Computed values

MACE-MPA-0+D3(BJ) (machine-learned potential) gives Li2AlBS4 [I-4] a ΔH_f of -1.13 eV/atom.

PET-MAD-S 1.6 (machine-learned potential) predicts that RuCu2Al2 [P3m1] has a ΔH_f of -0.19 eV/atom.

vdW-DF3-opt2 gives ordered Sr0.5Ca0.5RuSi0.25Ge0.75 [I4mm] a ΔH_f of -0.54 eV/atom.

vdW-DF3-opt1 gives wurtzite GaN [P63mc] a ΔH_f of -0.63 eV/atom. Experimentally, it has a formation enthalpy of -160 kJ/mol (298 K, thermochemical tables).

r2SCAN+rVV10 predicts that Sr6GeO8 [Fm-3m] (remark: doubtful: it includes the strain energy of another functional's geometry) has a ΔH_f of -2.82 eV/atom.

r2SCAN+SOC predicts that Fr2KYBr6 [Fm-3m] has a ΔH_f of -2.22 eV/atom.

r2SCAN+rVV10 predicts that Pt4Pd6LiAg [I4/mmm] has a ΔH_f of -0.09 eV/atom.

DFT (r2SCAN) gives PNO [I212121] a ΔH_f of -1.28 eV/atom. As measured, PNO (alloy, I-42d) has a formation enthalpy of -371.7 kJ/mol (298 K, high-temperature solution calorimetry in sodium molybdate melt).

r2SCAN-L predicts that Cu2Si [Immm] (remark: doubtful: it includes the strain energy of another functional's geometry) has a ΔH_f of 0.09 eV/atom.

DFT (PBEsol) gives Bi3O4I [P4/mmm] a ΔH_f of -1.23 eV/atom.

rVV10 predicts that SiSeS [P21] has a ΔH_f of -0.55 eV/atom.

PET-MAD-S 1.6 (machine-learned potential) gives ordered Cs0.25Rb0.5Na0.25F [Imm2] a ΔH_f of -2.82 eV/atom.

PET-OMat-S (machine-learned potential) predicts that Sn3As4 [I-43d] has a ΔH_f of 0.11 eV/atom.

GAM gives Pb3CdS4 [Pmmm] a ΔH_f of -0.40 eV/atom.

DFT (r2SCAN) predicts that SrCuH3 [Cmc21] has a ΔH_f of -0.42 eV/atom.

vdW-DF2 gives Pt4Pd6LiCu [I4/mmm] a ΔH_f of -0.14 eV/atom.

PET-OMat-S+D3(BJ) (machine-learned potential) gives stannite-type copper cadmium tin selenide a ΔH_f of -0.31 eV/atom.

SCAN predicts that ZrS2 [Pca21] (remark: doubtful: it includes the strain energy of another functional's geometry) has a ΔH_f of -1.77 eV/atom. Experimentally, ZrS2 (P-3m1) has a formation enthalpy of -135.3 kcal/mol, or -1.956 eV/atom (298 K).

RPA@r2SCAN predicts that CdSnN2 [I-42d] has a ΔH_f of 0.15 eV/atom.

SevenNet-0 (machine-learned potential) predicts that CuAuSn [I4mm] has a ΔH_f of -0.01 eV/atom.

DFT (r2SCAN) gives HfAg2Zn [Fm-3m] a ΔH_f of -0.01 eV/atom.

DFT (PBEsol) gives ordered CsMgP0.5As0.5 [P4mm] a ΔH_f of -0.67 eV/atom.

PET-OMAD-S (machine-learned potential) gives Ga4N3As [Pmm2] a ΔH_f of -0.34 eV/atom.

TPSS predicts that LiYSSe [R3m] has a ΔH_f of -1.89 eV/atom.